Simulation summary

formula  space group  case  method  remark  result  expt.
MgO  Fm-3m  +0.8% biaxial strain in the (001) plane  rigid-ion Morse (force field)  -  average volume per atom 9.6 Å³ per atom  unstrained MgO (Fm-3m): volume 9.28 Å³/atom (77 K, diffraction)
tetragonal LaOBiS2  P4/nmm, no. 129  -  r2SCAN+rVV10  without LO-TO splitting  ω_max(Γ) 505 cm^-1  -
monoclinic Mo3WSeTe7  Pm, no. 6  +1% strain along the [100] axis, no transverse cell relaxation  GGA-PBEsol  -  theoretical Eg 0.00 eV  -
NbW3S8  -  sheet, -1.2% uniaxial strain along a shortest lattice vector  GGA-PBE  -  theoretical Eg 0.00 eV  -
rhombohedral TiSi6C7  R3m, no. 160  uniaxially strained by -0.75% along [0001]  GGA-PBEsol  -  electron effective mass m* 1.06 mₑ  -
rhombohedral LiAsF6  R-3, no. 148  (10-10) in-plane biaxial strain of +3%  GGA-PBE  -  average volume per atom 13.4 Å³ per atom  -
monoclinic Hg3MgS3Se  Pm, no. 6  (001) in-plane biaxial strain of +2%  GGA-PBE  -  a-axis length 7.070 Å; length of lattice vector b 4.332 Å; lattice constant c 7.152 Å; calculated density 6.074 g/cm^3; mean NN distance 2.572 Å; shortest Hg–X distance (X in the first shell) 2.597 Å  -
tetragonal GeSiO4  I-4, no. 82  -  GGA-PBE  -  frequency of the lowest Γ-point optical mode (negative values denote imaginary frequencies) 144.6 cm^-1; mean electronic dielectric constant ε∞ 2.474; polarization-averaged long-wavelength refractive index 1.573; signed birefringence (nε − nω) 0.013  -
tetragonal VBiCuO4  P4322, no. 95  -  PBE+U  -  largest on-site spin moment 1.030 Bohr magnetons  -
orthorhombic NiTaSi2  Pmm2, no. 25  same cell size and shape as HfNiSi2  GGA-PBE  -  theoretical Eg 0.00 eV  -
monoclinic GaInSc2O6  Cm, no. 8  (001) in-plane biaxial strain of +2.4%  GGA-PBEsol  doubtful  hole conductivity effective mass (directional harmonic mean) 2.250 mₑ  -
tetragonal MgGeSi2N4  I-4, no. 82  -  DFT-LDA  doubtful  electronic DOS in a window of about ±0.2 eV centered on the Fermi energy 0.054 states/eV per atom  -